r²SCAN run on MoO2 in Pa-3, +3.6% shear strain between [001] and [110] finished: calculated bandgap energy = 0.00 eV
SevenNet-0 (machine-learned potential) run on Ba₂SiS₄ in #40 finished: V/N = 29.1 Å³/atom
r2SCAN+SOC run on Zr4Ta2SiC4 in C2/m, at 2 GPa finished: density of states within about 0.4 eV of the Fermi energy = 0.313 states/eV per atom
r²SCAN run on ordered Sn₀.₅Ge₀.₅P in #122 finished: volumetric mass density = 4.629 g/cm^3, mean NN distance = 2.456 Å, a-axis length = 6.596 Å, lattice parameter c = 8.354 Å, average of the 4 shortest interatomic distances from the Sn site = 2.798 Å
mBEEF run on manganese rhodium antimonide Mn₂Rh₃Sb in #164, +1.5% biaxial strain in the (0001) plane finished: magnetic moment per atom = 1.67 Bohr magnetons per atom
GGA-PBEsol run on NbSrNO₂ in #123 finished: elastic Debye temperature θD = 635.9 K
rev-vdW-DF2 run on FeCl₂F₆ in #148, on the lattice of OsCl2F6 finished: magnetic moment per atom = 0.22 Bohr magnetons per atom
WC run on silver selenide Ag₂Se in #63 finished: calculated bandgap energy = 0.38 eV; vs experiment: Ag2Se (P212121): band gap 0.2 eV (polycrystal)
HSE06 run on Co2NiSn in P4/mmm finished: magnetic moment per atom = 0.83 Bohr magnetons per atom
Stillinger-Weber (force field) run on Cd2Hg3ZnS6 in Cm finished: K0 = 66 GPa
LDA run on LiZrRhSn intermetallic in #216 finished: average electron effective mass = 3.13 m0
GGA-PBEsol run on Sn2HfO4 in P42/mbc finished: lowest Γ-point phonon frequency excluding acoustic modes (imaginary reported as negative) = 42.62 1/cm, average electronic part of the relative permittivity = 5.507, long-wavelength index of refraction (isotropic average) = 2.347
r²SCAN run on SbCuTe₂ in #11 finished: formation enthalpy = -0.07 eV atom⁻¹
PET-OMAD-S+D3(BJ) (machine-learned potential) run on C₆H₂B₂Cl₂Se₄ in #2, -2% biaxial strain in the (001) plane finished: ΔE vs. the undeformed cell = 0.855 meV/atom, ⟨σ∥⟩ (tension positive) = -0.317 GPa
rev-vdW-DF2 run on BN in #42 finished: V/N = 8.9 Å³/atom; vs experiment: BN (F-43m): volume 5.91 Å³/atom (diffraction)
r2SCAN+rVV10 run on bismuth iron oxide BiFeO₃ in #99, +2.4% uniaxial strain along [110] finished: ⟨ε⊥⟩ = -0.880 %